First-principles data

Formula; Space group; System; Functional; Remark; Result; experiment
urea (CH₄N₂O); -; -; DFT (LDA); -; cell volume per atom 7.9 Å³ per atom; volume 9.11 Å³/atom (293 K, diffraction)
Ir₃Si₄; #12; -; SevenNet-l3i5 (machine-learned potential); -; formation energy from the elements -0.56 eV/atom; -
C₄H₇I₂NS₂; #9; at a pressure of 10 GPa; DFT (LDA); -; theoretical direct gap Eg,dir 2.062 eV; -
YMn₂O₆; #162; -; DFT (PBEsol); -; index of refraction at 193 nm 1.439; -
Sc3Mn2Pd; P4/mmm; -; DFT (PBEsol); -; "mass density 5.953 g cm⁻³; mean nearest-neighbor separation 2.750 Å; cell length a 3.248 Å; mean first-shell distance ⟨R⟩ for the Sc site 2.938 Å"; -
KLiMoO₄; #82; -; hybrid DFT (HSE06); -; "mass density 2.545 g cm⁻³; mean nearest-neighbor separation 1.936 Å; cell length a 5.672 Å; lattice parameter c 8.354 Å; mean distance d_avg of the 4 nearest atoms from the Mo site 1.758 Å"; -
Ca₂LaInS₄; #10; -; PET-OMat-S+D3(BJ) (machine-learned potential); -; cell volume per atom 24.7 Å³ per atom; -
In₃Al₂GaN₅Sb; #8; -; DFT (PBEsol); doubtful; electronic density of states near the Fermi level (within about 0.4 eV) 0.193 states/eV per atom; -
ScAu6Bi; P4/mmm; -; DFT (r2SCAN); -; electronic density of states near the Fermi level (within about 0.2 eV) 0.425 states/eV per atom; -
Sc5PSe4; I4/m; at 8 GPa; hybrid DFT (HSE06); -; theoretical electronic band gap 0.00 eV; -
Ca2CrP3; P-1; -; DFT (PBEsol); -; lowest optical-branch frequency at the BZ center (negative for an imaginary mode) 109.3 1/cm; -
Bi₂Sb₄SeTe₈; #8; +1.2% biaxial strain parallel to (001); r2SCAN+D3(BJ); -; cell volume per atom 33.3 Å³ per atom; -
NaCrS2; P-3m1; on the lattice of NaRhS2; r2SCAN-L; -; largest on-site spin moment 2.954 μB; unstrained NaCrS2 (R-3m): ordered moment 2.48 μB (for Cr, powder neutron diffraction)
Zr₂InC MAX phase; #194; -; DFT (PBEsol); -; "electronic density of states near the Fermi level (within about 0.2 eV) 0.285 states/eV per atom; polycrystalline shear modulus in the Voigt-Reuss-Hill approximation 89.92 GPa; E_Hill 218.9 GPa; c11 267.8 GPa; c12 66.98 GPa; c13 64.81 GPa"; -
NaBaPbNbO₆; #216; -; TPSS; -; conduction-band effective mass 0.28 mₑ; -
C₃₂H₃₀O₈S₂; #2; -; rVV10; -; "cell length a 5.021 Å; b 10.40 Å; lattice parameter c 13.40 Å; mass density 1.474 g cm⁻³; mean nearest-neighbor separation 1.164 Å; shortest bond length from C to its first coordination sphere 1.087 Å"; a = 5.055, b = 10.551, c = 13.479 Å (single crystal, 100 K, single-crystal X-ray diffraction, on the paper's own axes)
Nb2W5; R-3m; +2% biaxial strain in the (11-20) plane; DFT (r2SCAN); -; "electronic density of states near the Fermi level (within about 0.2 eV) 0.394 states/eV per atom; E_strained − E_unstrained 16.76 meV/atom; direction-averaged in-plane stress σip (positive for tension) 7.951 GPa"; -
SrInGaO₄; #74; -; hybrid DFT (HSE06); -; theoretical direct gap Eg,dir 3.379 eV; -
Pb₃SSe₂; #164; -; DFT (LDA); -; "polycrystalline shear modulus in the Voigt-Reuss-Hill approximation 35.43 GPa; E_Hill 88.82 GPa; c11 105.3 GPa; c12 29.57 GPa; c13 45.72 GPa"; -
C3H5AuClN; P21/m; at 0.5 GPa; GW (G0W0 from HSE06); -; theoretical electronic band gap 5.80 eV; -
Hg₃Zn₂Te₅; #8; -; AM05; -; theoretical electronic band gap 0.29 eV; -
Mg₃Zr₂TaZn₃Sn₃; #2; P1̄-ordered, unlike-pair fraction 44%; hybrid DFT (HSE06); doubtful: it includes the strain energy of another functional's geometry; energy relative to the P1̄ ordering with 67% unlike pairs -4.174 meV/atom; -
GaAl₇P₂As₆; #6; (100) biaxial strain, ε∥ = +2%, ε⊥ = 0; TASK; -; directionally averaged hole effective mass (harmonic mean) 0.331 mₑ; -
C₄H₈I₄Sn; #114; (110) biaxial strain, ε∥ = +1.5%, ε⊥ = 0; rVV10; -; theoretical electronic band gap 2.71 eV; -
MoSnS₂Te₂; #164; -; PBEsol+DMFT; -; "highest long-lived on-site d-electron moment in the paramagnetic (PM) phase 0.077 μB; largest instantaneous d-shell moment m_inst 1.773 μB; mass enhancement m*/m 1.052"; -
Au₂Ag₆As; #71; -; DFT (r2SCAN); -; formation energy from the elements 0.01 eV/atom; -
Fe3PtPdNi7; Pmmm; +1.8% shear strain between [010] and [001]; DFT (PBEsol); -; theoretical electronic band gap 0.00 eV; -
BaNbS₃; #221; +0.5% biaxial strain parallel to (001); MS-PBEl; -; "electronic density of states near the Fermi level (within about 0.2 eV) 0.286 states/eV per atom; E_strained − E_unstrained 0.419 meV/atom; direction-averaged in-plane stress σip (positive for tension) 0.737 GPa"; -
SbSBr; P3m1; -; DD-RSH-CAM; -; theoretical electronic band gap 1.92 eV; SbSBr (Pnma): optical gap 2.22 eV (optical absorption)
C₆H₃Br₃; #15; -; HSE06+D3; doubtful; conduction-band effective mass 1.11 mₑ; -
C; #227; -; hybrid DFT (HSE06); -; "theoretical direct gap Eg,dir 7.047 eV; relative energy vs. the C2/m polymorph -224.2 meV/atom"; smallest direct gap 7.3 eV (diamond)
In3BP2Sb2; Pm; -; DFT (PBEsol); -; cell volume per atom 22.7 Å³ per atom; -